Simulation summary

According to PBEsol, NaH (sodium hydride) [Fm-3m] has a volume of 13.7 Å³ per atom. As measured, it has a volume of 14.53 Å³/atom (diffraction).

At the PBEsol level, MgZnO2 [P-6m2] (+2% uniaxial strain along [1-100]) shows a longitudinal speed of sound in a polycrystal of 6.827 km/s, a transverse speed of sound in a polycrystal of 3.394 km/s and an elastic Debye temperature of 506.6 K.

According to LDA (VWN), δ-Al3Ni2 (+1% uniaxial strain along [0001]) has a density of states within about 0.2 eV of the Fermi level of 0.260 states/eV per atom.

At the EAM (force field) level, MoW3 [Fm-3m] shows an energy of mixing from Mo and W in the Im-3m structure of 9.308 meV/atom.

At the PBE level, YAuGe [P6_3mc] shows a formation energy of -0.86 eV per atom.

According to WC, NaCl-type calcium selenide has a mean electron effective mass of 0.37 electron masses.

According to HSE06, half-Heusler TaFeSb [F-43m] has a computed smallest direct gap of 2.471 eV.

At the PBEsol level, ZrTiN2 [P4/mmm] shows a density of states within about 0.4 eV of the Fermi level of 0.407 states/eV per atom, a shear modulus (Hill average) of 172.7 GPa, a Young's modulus (Hill average) of 428.9 GPa, a highest zone-centre vibration of the computed cell of 580.6 cm⁻¹, an energy of mixing from TiN and ZrN in the Fm-3m structure of 82.47 meV/atom and a Poisson's ratio (Hill average) of 0.242.